Simulation summary

Crystal; Space group; Method; Atomic volume [Å³ per atom]; experimental value
CrFeSb4 (chromium iron antimonide); P2/m, No. 10; DFT-r2SCAN; 22; -
Ca3Ge4 (calcium germanide); P6_3/m, No. 176; DFT-r2SCAN; 24; -
monoclinic Cu2GeS3; -; DFT-r2SCAN; 18; -
Ta5Ga3 intermetallic; I4/mcm, No. 140; DFT-PBEsol; 16; -
monoclinic InGaO3; -; r2SCAN+rVV10; 12; InGaO3 (P63/mmc): volume 11.42 Å³/atom (diffraction)
Zn16SbSe15; Cm, No. 8; DFT-PBEsol; 23; -
Ca3Ni4As4 (calcium nickel arsenide); Immm, No. 71; DFT-r2SCAN; 18; -
Sr8Zr7MoO24 (strontium zirconium molybdenum oxide); P-1, No. 2; r2SCAN0; 14; -